First-principles data

DFT-PBEsol run on orthorhombic Zn3STe2 (Imm2) finished: ΔE_f = -0.5 eV/atom
rVV10 run on triclinic C6H12Se2 (P-1), under 0.5 GPa pressure (remark: doubtful) finished: harmonic average of the effective mass of holes over crystal directions = 3.519 m_e
OFR2 run on hexagonal TiTe (P-6m2) finished: volume = 21 A^3/atom [observed: TiTe (P63/mmc): volume 20.34 Å³/atom (diffraction)]
PET-OMat-S (machine-learned potential) run on tetragonal Fe2NiAlC (P4/mmm) finished: ΔE_f = -0.2 eV/atom
optB88-vdW run on monoclinic In8Ga3 (C2/m), using the In8Sn3 cell parameters (remark: doubtful: the k-mesh, or the interpolation on it, may be too coarse) finished: density of states within about 0.4 eV of the Fermi energy = 0.504 states/eV per atom
DFT-HSE06 run on chalcopyrite ZnSiP2 (I-42d), -0.8% biaxial strain in the (110) plane finished: lattice parameter a = 5.394 angstrom, cell length c = 10.38 angstrom, ρ_calc = 3.418 g/cm³, mean nearest-neighbor separation = 2.274 angstrom, distance from zinc to the closest atom in its first coordination shell = 2.365 angstrom, longest Zn–neighbour distance in the first coordination sphere = 2.376 angstrom [observed: unstrained ZnSiP2 (I-42d): a = 5.4, c = 10.44 Å, density 3.39 g/cm³ (X-ray)]
DFT-r2SCAN run on orthorhombic Ti3Ta3Si4 (Amm2) finished: ΔE_f = -0.8 eV/atom
DFT-PBEsol run on Ti3Co2Au3 (P-62m), at 2 GPa finished: volume = 14 A^3/atom
rev-vdW-DF2 run on h-BN (P63/mmc), biaxial ε_∥ = -1.5%, (0001) plane (remark: doubtful) finished: harmonic average of the effective mass of holes over crystal directions = 0.950 m_e
r2SCAN+D3(BJ) run on Xe (Fm-3m) finished: volume = 61 A^3/atom
optPBE-vdW run on CoSeS (Pmn21), no spin (remark: doubtful: it includes the strain energy of another functional's geometry) finished: energy relative to the ferromagnetically initialized state = 0.88 meV per Co atom
CHGNet 0.3.0 (machine-learned potential) run on KLuS2 (R-3m) finished: B_0 = 40 GPa
DFT-r2SCAN run on cubic V2Pt6B (Fm-3m) finished: largest on-site spin moment = 2.259 Bohr magnetons, ν_H = 0.407, speed of sound (longitudinal, polycrystalline) = 4.333 km s⁻¹, speed of sound (shear waves, polycrystal) = 1.714 km s⁻¹, Debye temperature from elastic constants = 236.9 K
DFT-PBEsol run on orthorhombic Na3VSe4 (Immm) (remark: doubtful) finished: harmonic average of the effective mass of holes over crystal directions = 3.875 m_e
DFT-HSE06 run on HgInSbSe (R3m) (remark: doubtful: it includes the strain energy of another functional's geometry) finished: ΔE_f = -0.3 eV/atom
DFT-PBEsol run on orthorhombic Cs3KRb2Te6 (Imm2) finished: ρ_calc = 3.852 g/cm³, mean nearest-neighbor separation = 3.264 angstrom, lattice parameter a = 6.639 angstrom, length of lattice vector b = 17.11 angstrom, cell length c = 10.43 angstrom, mean first-shell distance ⟨R⟩ for the Te site = 2.788 angstrom
DFT-HSE06 run on PbCd3Se2S2 (P1), P1 order with 50% unlike pairs (remark: doubtful: it includes the strain energy of another functional's geometry) finished: E − E(Cm order, 64% unlike pairs) = 16.46 meV per atom
DFT-HSE06 run on Ge2N2O (Cmc21), +1.5% uniaxial strain along [100] finished: theoretical electronic band gap = 4.4 eV
DFT-r2SCAN run on rhombohedral Rb2KAg3Sb2 (R-3m), biaxial ε_∥ = -1%, (10-10) plane finished: lattice parameter a = 6.398 angstrom, cell length c = 22.68 angstrom, ρ_calc = 4.868 g/cm³, mean nearest-neighbor separation = 3.104 angstrom, distance from rubidium to the closest atom in its first coordination shell = 3.614 angstrom, longest Rb–neighbour distance in the first coordination sphere = 4.115 angstrom
DFT (LDA) run on orthorhombic SrCaGeO4 (Cmcm) finished: theoretical direct band gap = 2.856 eV
SevenNet-0 (machine-learned potential) run on rhombohedral Ta3Nb4 (R3m) finished: B_0 = 183 GPa
PET-OMAD-S (machine-learned potential) run on hexagonal HfScZn4 (P63mc) finished: ΔE_f = -0.3 eV/atom
DFT-r2SCAN run on HfGe (Pnma), on the lattice of HfSi finished: B_0 = 186 GPa
DFT-PBEsol run on tetragonal Ag4CuAl5 (P4/mmm), using the Rh4CuAl5 cell parameters (remark: doubtful: two programs disagree under PBEsol) finished: refractive index at a wavelength of 193 nm = 0.760, extinction coefficient k at 193 nm = 1.717